First-principles data

At the HSE06 level, As3Ga4P (space group P-43m, No. 215) shows a calculated band gap of 1.69 eV. Experiment gives As3Ga4P (alloy, F-43m) a band gap of 1.72 eV (film, photoluminescence).